DFT results

AgTaS₃ (space group Cmcm, no. 63) | r2SCAN meta-GGA | volume per atom: 18.6 Å3/atom [measured: volume = 18.39 Å³/atom (diffraction)]
Sc3Au2Cu (space group P4/mmm) | MACE-MPA-0 (machine-learned potential) | volume per atom: 18.9 Å3/atom
ScTiAs₂ (space group C2/m, no. 12) | PET-MAD-S 1.6 (machine-learned potential) | volume per atom: 19.1 Å3/atom
Cs3Au2Br (space group P4/mmm) | HSE06 hybrid DFT | volume per atom: 42.1 Å3/atom
Ba5SrS4O2 (space group C2/m) | r2SCAN meta-GGA | volume per atom: 28.3 Å3/atom
Ga3Al2N3As2 (space group Cm) | r2SCAN meta-GGA | volume per atom: 14.9 Å3/atom
W6PtAl (space group Pm-3) | PET-OMat-S (machine-learned potential) | volume per atom: 15.9 Å3/atom
Cs2CeCl6 (space group Fm-3m) | MACE-MPA-0 (machine-learned potential) | volume per atom: 36.7 Å3/atom [measured: Cs2CeCl6 (P-3m1): volume = 32.48 Å³/atom (diffraction)]